FeF4 [Cmmm], +0.75% uniaxial strain along [100] / r2SCAN+rVV10 (remark: not the ground state; doubtful: two programs disagree under rVV10) / V/N 12.1 Å^3/atom
SnB2TiSe6 [R-3] / GGA-PBEsol / V/N 22.7 Å^3/atom
tetragonal TaPd2 [I4/mmm] / WC / V/N 15.6 Å^3/atom; vs observed: TaPd2 (Immm): volume = 15.36 Å³/atom (diffraction)
monoclinic MgPb2SnSe4 [C2/m], at 3 GPa / optB88-vdW / V/N 26.2 Å^3/atom
orthorhombic InAlPAs [Pmm2], -0.75% uniaxial strain along [001] / GFN1-xTB (tight binding) / V/N 24.1 Å^3/atom
tetragonal ScAsSe [I4/mmm] / SOGGA11 / V/N 19.6 Å^3/atom
hexagonal Cu2Zn4AlSi [P-6m2] / r²SCAN / V/N 14.3 Å^3/atom
trigonal MoGeAs [P3212] / MACE-MPA-0 (machine-learned potential) / V/N 15.5 Å^3/atom
cubic KAg3ZrSe4 [P-43m] / PET-OMat-S (machine-learned potential) / V/N 31.0 Å^3/atom
rhombohedral InGaAsP [R3m] / r2SCAN+D3(BJ)-ATM / V/N 24.3 Å^3/atom
hexagonal La3Al4Ge2 [P-62m] / LAK / V/N 23.7 Å^3/atom
cubic MnRh2Ga [Fm-3m], -0.75% uniaxial strain along [001] / HSE / V/N 13.8 Å^3/atom